DFT results

At the DFT (PBEsol) level, L12-ordered Pt3Co ((001) plane strained biaxially by -3%) shows a net spin moment of 0.7 μB per atom. As measured, unstrained Co0.25Pt0.75 (Pm-3m) has a saturation moment per atom of 0.61 μB.
According to HSE06 hybrid DFT, nickel tungstate (space group No. 13) (+1.5% (010) biaxial strain, out-of-plane dimension fixed) (remark: not the ground state) has a net spin moment of 0.3 μB per atom.
According to PBEsol+SOC, B20 manganese monosilicide (space group No. 198) has a net spin moment of 0.5 μB per atom. As measured, it has a saturation moment per atom of 0.2 μB (below Curie temperature).
At the HSE06 hybrid DFT level, MnPtSe4 (manganese platinum selenide) (space group No. 2) shows a net spin moment of 0.0 μB per atom.
At the rVV10 level, VSnS2Se2 (space group P-3m1) (-1% biaxial strain in the (0001) plane) shows a net spin moment of 0.2 μB per atom.
According to SCAN, SrCuCl4 (strontium copper chloride) (space group No. 140) (remark: not the ground state) has a net spin moment of 0.2 μB per atom.
According to DFT (PBEsol), Er2Ni2Sn intermetallic (space group No. 71) (remark: not the ground state) has a net spin moment of 1.0 μB per atom.
At the AM05 level, NiCo2Pd intermetallic (space group No. 99) shows a net spin moment of 1.1 μB per atom.
At the DFT (PBEsol) level, NiCoRh4La2B2 (space group No. 139) shows a net spin moment of 0.0 μB per atom.
According to r2SCAN meta-GGA, HfRuCoSi (hafnium ruthenium cobalt silicide) (space group No. 216) has a net spin moment of 0.2 μB per atom.
At the DFT (PBEsol) level, Ti3WAu2 intermetallic (space group No. 123) (remark: doubtful) shows a net spin moment of 0.1 μB per atom.
At the r2SCAN meta-GGA level, MnOs2Al3 (space group Cmmm) (on the lattice of MnFe2Al3) shows a net spin moment of 0.0 μB per atom.
According to LDA (VWN), Fe6AlGe (iron aluminum germanide) (space group No. 123) has a net spin moment of 1.6 μB per atom.
At the HSE06 hybrid DFT level, M'-type gadolinium tantalate (sheared by +4.5% between the [010] and [100] axes) shows a net spin moment of 1.2 μB per atom. Experiment gives unstrained GdTaO4 (C2/c) a saturation moment per atom of 1.147 μB (powder, saturating magnetisation at 2 K and 9 T).
At the PBEsol+SOC level, LaCoZnGa2 intermetallic (space group No. 119) shows a net spin moment of 0.3 μB per atom.
According to DFT (PBEsol), InCrO2 (indium chromium oxide) (space group No. 166) ((11-20) plane strained biaxially by +1.5%) has a net spin moment of 0.7 μB per atom.